RbMgAuTe2 (space group Cmme) was studied in r²SCAN, where its calculated smallest direct gap equals 2.646 eV.

tetragonal GeIr<sub>3</sub> (space group I4/mcm) was studied in r²SCAN, where its volume equals 14.3 Å³/atom.

tetragonal krypton dichloride (KrCl<sub>2</sub>) (space group P4<sub>2</sub>/mnm) was studied in r2SCAN+rVV10 (remark: doubtful), where its mean distance from the Cl site to its first shell of neighbours equals 1.999 Å.

tetragonal CoNiZn<sub>2</sub> (space group P4/mmm) was studied in HSE03, where its density of states within about 0.2 eV of the Fermi level equals 0.333 states/eV per atom and its mean Fermi velocity equals 5.353 10⁵ m/s.

rhombohedral CdInPSe (space group R3m) was studied in HSE, where its calculated smallest direct gap equals 1.343 eV.

Within r2SCAN0, rhombohedral GeO<sub>3</sub>Sn (space group R-3) is found to have a calculated band gap of 4.67 eV.

K3LuTa2O8 (space group P-3m1) (on the lattice of K3LuV2O8) was studied in r²SCAN, where its lowest optical phonon at the zone centre (negative if imaginary) equals -51.98 cm⁻¹, its mean electronic relative permittivity equals 3.160, its long-wavelength refractive index (mean over directions) equals 1.778 and its birefringence (extraordinary less ordinary index) equals 0.058.

BaCaPCl (space group R3m) was studied in r²SCAN (remark: doubtful), where its hole mass (harmonic mean over directions) equals 1.007 m_e.

Within MACE-MPA-0 (machine-learned potential), Li2Sr2BrCl5 (space group P1) (on the lattice of Li2Ca2BrCl5) (remark: without LO-TO splitting) is found to have a highest zone-center phonon of 300 cm-1.

monoclinic barium silver gold fluoride (BaAgAuF6) (space group C2, No. 5) (shear strain of +6.75% between the [001] and [010] directions) was studied in r²SCAN (remark: without LO-TO splitting), where its highest zone-center phonon equals 600 cm-1.

tetragonal Ni<sub>4</sub>Pt (space group I4/m) was studied in HSE, where its density of states within about 0.2 eV of the Fermi level equals 0.386 states/eV per atom, its spin polarisation near the Fermi level equals -43.51 % and its largest spin moment on one atom equals 0.992 μB.

chalcopyrite silver aluminum sulfide was studied in GGA-PBEsol, where its formation energy equals -0.76 eV/atom.

Within TPSS, tetragonal Ba<sub>3</sub>Ca (space group P4/mmm) (on the lattice of Ba3Sr) is found to have a mean Fermi velocity of 1.943 10⁵ m/s.

Within HSE, tetragonal SSe<sub>4</sub>Sr<sub>5</sub> (space group I4/mmm) (at 1 GPa) is found to have a calculated smallest direct gap of 3.128 eV.

Within r²SCAN, tetragonal AlGa<sub>2</sub>InSb<sub>4</sub> (space group I-4) is found to have a lowest optical phonon at the zone centre (negative if imaginary) of 55.16 cm⁻¹.

CsLiTa2O6 (space group Pmm2) was studied in GGA-PBEsol (remark: without LO-TO splitting), where its highest zone-center phonon equals 822 cm-1.

Within LDA+U, monoclinic AgC<sub>2</sub>CuN<sub>2</sub>O<sub>2</sub> (space group C2/m) (remark: doubtful: it includes the strain energy of another functional's geometry) is found to have an energy of mixing from AgNCO and CuNCO in the Cmcm structure of 10.39 meV/atom.

Within PET-OMat-S (machine-learned potential), RbK3Na2As2 (space group P3m1) (-3% uniaxial strain along [11-20], other dimensions held) is found to have a lowest optical phonon at the zone centre (negative if imaginary) of 47.79 cm⁻¹.

rhombohedral AlAs<sub>6</sub>BiIn<sub>6</sub> (space group R3m) was studied in PET-MAD-S 1.6 (machine-learned potential), where its lowest optical phonon at the zone centre (negative if imaginary) equals 21.23 cm⁻¹.

Within GGA-PBEsol, cubic As<sub>4</sub>Zr<sub>3</sub> (space group I-43d) is found to have a highest zone-centre vibration of the computed cell of 236.6 cm⁻¹, a Poisson's ratio (Hill average) of 0.267, a longitudinal speed of sound in a polycrystal of 5.512 km/s, a transverse speed of sound in a polycrystal of 3.108 km/s and an elastic Debye temperature of 387.2 K.

Within WC, Ti3Sb (space group Pm-3n) is found to have a density of states within about 0.4 eV of the Fermi level of 1.510 states/eV per atom.

monoclinic aluminum telluride (Al<sub>2</sub>Te<sub>3</sub>) (space group Cc) was studied in r²SCAN, where its volume equals 32.5 Å³/atom.

tetragonal BaLaPd<sub>2</sub> (space group P4/mmm) was studied in GAM, where its formation energy equals -0.51 eV/atom.

As measured, unstrained GaSe (R3m) has a band gap of 2.1 eV (Photoluminescence). gamma-gallium selenide (-1% uniaxial strain along [1-100]) was studied in HSE06+D3, where its calculated smallest direct gap equals 2.004 eV, its energy relative to the unstrained cell equals 0.448 meV/atom and its uniaxial stress, positive in tension equals -0.970 GPa.

Within PET-OMat-S (machine-learned potential), rhombohedral Br<sub>6</sub>Li<sub>2</sub>NaP (space group R-3) (remark: without LO-TO splitting) is found to have a highest zone-center phonon of 331 cm-1.

Ge5Si2C (space group Cmm2) (at 12 GPa) was studied in GGA-PBEsol (remark: without LO-TO splitting), where its highest zone-center phonon equals 681 cm-1.

Within r²SCAN, orthorhombic HgMg<sub>4</sub>Se<sub>4</sub>Te (space group Imm2) is found to have an electron effective mass of 0.22 m_e.

Within r²SCAN, tetragonal Mg<sub>2</sub>PbPtSr (space group I4mm) is found to have a lowest optical phonon at the zone centre (negative if imaginary) of 55.84 cm⁻¹.

Within TM, PNSe (space group P32) is found to have an electron effective mass of 0.81 m_e.

hexagonal Cl<sub>3</sub>I<sub>3</sub>Y<sub>2</sub> (space group P-6) was studied in PET-MAD-S 1.6 (machine-learned potential) (remark: doubtful: it relaxed to a cell whose proportions differ from the given one's by over 8%), where its volume equals 33.3 Å³/atom.

Within r²SCAN, Ti3Ta3C2N4 (space group P3m1) is found to have a density of 10.32 g/cm³, a mean distance to the nearest neighbour of 2.151 Å, a lattice constant a of 3.068 Å, a lattice constant c of 15.13 Å and a mean distance from the Ta site to its 6 nearest neighbours of 2.201 Å.

Within HSE, Ag2Pb2S3 (space group C2/m) (on the lattice of Na2Pb2S3) is found to have a calculated smallest direct gap of 1.623 eV.